At the PET-OMat-S (machine-learned potential) level, MgCd (Pmma) shows a volume of 21.6 Å^3/atom. In the lab, MgCd (Pmma) shows a volume of 21.31 Å³/atom (diffraction).